LiSrHfNbO6 [#216] / SCAN (remark: doubtful) / hole conductivity effective mass (directional harmonic mean): 1.469 m0
Au2ZnSiS3Se [#8] / PET-OMat-S (machine-learned potential) / lowest zone-center optical phonon frequency (negative if imaginary): 32.51 cm⁻¹
Pb3Zn4Te7 [#8] / SG4 (remark: doubtful: it includes the strain energy of another functional's geometry) / formation energy: -0.19 eV/atom
BiInSe3 [#160] / r2SCAN+D4 / atomic volume: 27.4 Å³ per atom
C4H6O2 [#14], at 1.5 GPa / PET-OMat-S+D3(BJ) (machine-learned potential) / atomic volume: 7.8 Å³ per atom [measured: C4H6O2 (P21/c) at ambient pressure: volume = 8.96 Å³/atom (180 K, diffraction)]
orpiment (diarsenic trisulfide), ε_biax = -2% in the (010) plane / PET-OMat-S+D3(BJ) (machine-learned potential) / E(ε) − E(0): 5.368 meV per atom / average in-plane normal stress (+ tensile, − compressive): -2.005 GPa
In2Ga3N5 [Cm] / PET-OMat-S (machine-learned potential) / θ_D from elastic constants: 496.8 K
RuAl3 [P63/mmc] / WC / D(E) averaged from about 0.2 eV below to about 0.2 eV above E_F: 0.262 states/eV per atom
Nb5Au2 [#139] / GGA-PBEsol / atomic volume: 17.4 Å³ per atom
Nb2AlW12 [#87], +1.5% shear, axes [110] and [001] / r²SCAN / D(E) averaged from about 0.4 eV below to about 0.4 eV above E_F: 0.549 states/eV per atom / E(ε) − E(0): 1.273 meV per atom / tangential stress: 1.716 GPa
Sn6PdSe2 [P-62m] / PET-OMat-S (machine-learned potential) (remark: without LO-TO splitting) / highest-frequency Γ mode without LO–TO splitting: 147 cm⁻¹
CaLaAg2Pb2 [#164], same cell size and shape as CaLaCu2Pb2 / r²SCAN / D(E) averaged from about 0.2 eV below to about 0.2 eV above E_F: 0.419 states/eV per atom
CaInAlSe4 [#82], ε_biax = -2% in the (100) plane / GGA-PBEsol / electron effective mass m*: 0.24 m0
HgBe3S3Se [Pmm2] / HSE06 / formation energy: -0.81 eV/atom
MgTiFe4 [#216], uniaxial strain ε = +0.5% along [111] / GGA-PBEsol (remark: doubtful) / unit cell dimension a: 6.678 Å / volumetric mass density: 6.590 g/cm³ / mean nearest-neighbour (NN) spacing: 2.490 Å / minimum first-shell distance around Mg: 2.763 Å / longest center-to-vertex distance in the Mg coordination polyhedron: 2.901 Å / average lateral strain: -0.120 %
Pt7Ag [#225] / BEEF-vdW (remark: doubtful) / D(E) averaged from about 0.2 eV below to about 0.2 eV above E_F: 1.428 states/eV per atom
YbMn2Ga2 [#139] / PBEsol+SOC (remark: not the ground state; 4f moments left out) / magnetic moment: 0.98 μB per atom
PtNi2Al4 [#166] / r²SCAN / formation energy: -0.51 eV/atom
C3H5NTe2 [P-1] / r2SCAN+D3(BJ) / volumetric mass density: 3.099 g/cm³ / mean nearest-neighbour (NN) spacing: 1.279 Å / unit cell dimension a: 5.761 Å / lattice constant b: 7.236 Å / c-axis lattice parameter: 8.577 Å / mean first-shell distance at the Te site: 2.106 Å
BaSrLaTaO6 [#8], uniaxial strain ε = -1.5% along [001] / HSE06 / longest center-to-vertex distance in the La coordination polyhedron: 2.413 Å / average lateral strain: 0.537 %
Ag2Co2TiSe6 [#162] / r²SCAN (remark: doubtful: the gap is so narrow that the bands may be inverted) / hole conductivity effective mass (directional harmonic mean): 0.366 m0
SrLi2Pt [#63] / GGA-PBEsol (remark: without LO-TO splitting) / highest-frequency Γ mode without LO–TO splitting: 381 cm⁻¹
Cs2VI5Br [#107] / SevenNet-0 (machine-learned potential) (remark: doubtful: it relaxed to a cell whose proportions differ from the given one's by over 8%) / atomic volume: 45.7 Å³ per atom
HgF [I4/mmm] / r2SCAN+rVV10 / electron effective mass m*: 0.37 m0